First-principles data

When Zn2V2O7 (C2/c) is measured, the bulk modulus is 58 GPa (powder, synchrotron XRD under pressure). zinc pyrovanadate (Zn2V2O7) (P-1, #2) was studied in DFT (r2SCAN), where its bulk modulus equals 100 GPa.